Calculated properties

Task: estimate the PBEsol result for a neutral vacant sulfur site (site 3 of 3) in Ba₂ThCu₂S₅ (space group No. 12) (30-atom supercell, elemental reference states).
Answer: E<sub>form</sub> 4.2 eV

Task: estimate the HSE06 result for the (001) face of NiScMg (space group #63) (5.7 Å thick film) (remark: doubtful: it includes the strain energy of another functional's geometry).
Answer: surface formation energy 1.3 J/m^2

Task: estimate the HSE06 result for the V<sub>Pd</sub><sup>0</sup> defect (next to 8 Pd and 4 Zr) in Pd<sub>6</sub>ZrLa (space group #123) (32-atom supercell).
Answer: DOS within ~0.4 eV of E<sub>F</sub> 0.162 states/eV per atom

Task: estimate the r2SCAN result for CoRu<sub>3</sub>Sc<sub>2</sub> (space group #166).
Answer: DOS within ~0.4 eV of E<sub>F</sub> 0.839 states/eV per atom, spin polarisation near the Fermi level -17.93 % and maximum local spin moment 1.462 μB

Task: estimate the r2SCAN result for the (11-20) face of NiCo<sub>2</sub>Ir (space group #187) (5.2 Å thick film).
Answer: net magnetization 1.4 μB per atom

Task: estimate the r2SCAN result for Rb2CuTaS4 (space group Fddd).
Answer: volume per atom 29 Å^3/atom
Experiment gives Rb2CuTaS4 (Fddd) a volume of 28.19 Å³/atom (diffraction).

Q: What does LDA give for the (010) face of Hg<sub>2</sub>MgS<sub>3</sub> (space group #44) (6.1 Å thick film)?
A: The VBM depth below vacuum is 6.2 eV.

Task: estimate the r2SCAN result for Ni<sub>2</sub>Pd<sub>4</sub>Si<sub>5</sub>Ge<sub>3</sub> (space group #8).
Answer: enthalpy of formation -0.2 eV/atom

Q: What does PBEsol give for the (101) face of IrZr<sub>2</sub> (space group #140) (4.3 Å thick film)?
A: The workfunction is 3.7 eV.

Task: estimate the PBEsol result for Ti2Ni3Si4 (space group Cmce).
Answer: enthalpy of formation -0.8 eV/atom

Task: estimate the r2SCAN result for a neutral Sn vacancy (site 1 of 2) in SnSi3 (space group P1) (32-atom cell).
Answer: average outward displacement of the defect's nearest neighbors -0.323 Å and maximum host-atom displacement Δr<sub>max</sub> 0.621 Å

Task: estimate the HSE06 result for the (110) face of AuVNb<sub>2</sub> (space group #123) (6.8 Å thick film).
Answer: workfunction 4.4 eV